Computed values

Y₂AgGa (space group P4/mmm, No. 123) by PET-OMat-S (machine-learned potential) => elastic stiffness coefficient c44 41.42 GPa, polycrystalline Poisson's ratio ν (Hill average) 0.331, aggregate compressional wave velocity VP 3.903 km s⁻¹, transverse sound velocity vt of the polycrystalline aggregate 1.960 km s⁻¹, θD from elastic constants 228.3 K
Y2CoMnO6 (space group P-6m2) by MACE-MPA-0 (machine-learned potential) => elastic stiffness coefficient c44 88.95 GPa
GdAlO₃ (space group P3m1, No. 156) by rigid-ion Morse (force field) (remark: doubtful: it relaxed to a cell whose proportions differ from the given one's by over 8%) => elastic stiffness coefficient c44 67.25 GPa, polycrystalline Poisson's ratio ν (Hill average) 0.351, aggregate compressional wave velocity VP 4.991 km s⁻¹, transverse sound velocity vt of the polycrystalline aggregate 2.391 km s⁻¹, θD from elastic constants 350.4 K [observed: GdAlO3 (perovskite structure, Pnma): longitudinal speed of sound 6.75 km/s (polycrystal); GdAlO3 (perovskite, Pnma): transverse speed of sound 4.02 km/s (isotropic aggregate value)]
B₅P₂As₂Sb (space group I-4m2, No. 119) by PET-OMAD-S+D3(BJ) (machine-learned potential) => elastic stiffness coefficient c44 124.9 GPa, polycrystalline Poisson's ratio ν (Hill average) 0.200, Vickers hardness predicted by an empirical model 16.08 GPa, aggregate compressional wave velocity VP 7.632 km s⁻¹, transverse sound velocity vt of the polycrystalline aggregate 4.673 km s⁻¹, θD from elastic constants 649.9 K
Mn₃PO₇ (space group R3m, No. 160) by MACE-MPA-0 (machine-learned potential) => elastic stiffness coefficient c44 14.30 GPa, polycrystalline Poisson's ratio ν (Hill average) 0.442, aggregate compressional wave velocity VP 6.047 km s⁻¹, transverse sound velocity vt of the polycrystalline aggregate 1.951 km s⁻¹, θD from elastic constants 286.1 K
ZnGeN₂ (space group R3m, No. 160) by PET-OMat-S (machine-learned potential) => elastic stiffness coefficient c44 69.00 GPa, polycrystalline Poisson's ratio ν (Hill average) 0.268, aggregate compressional wave velocity VP 6.534 km s⁻¹, transverse sound velocity vt of the polycrystalline aggregate 3.681 km s⁻¹, θD from elastic constants 533.3 K
TaNb₃N₄ (space group P-6m2, No. 187) by PET-MAD-S 1.6 (machine-learned potential) => elastic stiffness coefficient c44 179.0 GPa
Cd₄Hg₂SeS₅ (space group P3m1, No. 156) by Stillinger-Weber (force field) => elastic stiffness coefficient c44 30.09 GPa, polycrystalline Poisson's ratio ν (Hill average) 0.273, aggregate compressional wave velocity VP 4.232 km s⁻¹, transverse sound velocity vt of the polycrystalline aggregate 2.366 km s⁻¹, θD from elastic constants 266.8 K
MgCdSe₂ (space group R-3m, No. 166), keeping the MgZnSe₂ lattice by PET-MAD-S 1.6 (machine-learned potential) => elastic stiffness coefficient c44 52.51 GPa
Sc₂InN₃ (space group I4/mmm, No. 139) by SevenNet-l3i5 (machine-learned potential) => elastic stiffness coefficient c44 106.8 GPa, polycrystalline Poisson's ratio ν (Hill average) 0.256, aggregate compressional wave velocity VP 7.621 km s⁻¹, transverse sound velocity vt of the polycrystalline aggregate 4.366 km s⁻¹, θD from elastic constants 630.2 K
Ru2RhNi (space group P3m1) by PET-OMat-S (machine-learned potential) => elastic stiffness coefficient c44 92.86 GPa, polycrystalline Poisson's ratio ν (Hill average) 0.296, aggregate compressional wave velocity VP 5.977 km s⁻¹, transverse sound velocity vt of the polycrystalline aggregate 3.215 km s⁻¹, θD from elastic constants 451.7 K
wurtzite InAs (space group P63mc) by PBEsol => elastic stiffness coefficient c44 21.43 GPa, polycrystalline Poisson's ratio ν (Hill average) 0.302, Vickers hardness predicted by an empirical model 3.919 GPa, aggregate compressional wave velocity VP 4.034 km s⁻¹, transverse sound velocity vt of the polycrystalline aggregate 2.150 km s⁻¹, θD from elastic constants 235.3 K [observed: InAs (F-43m): Poisson's ratio 0.3, Knoop hardness 3.8 GPa, longitudinal speed of sound 4.28 km/s, transverse speed of sound 2.35 km/s; InAs (zincblende, F-43m): Debye temperature 251 K (0 K, from elastic constants)]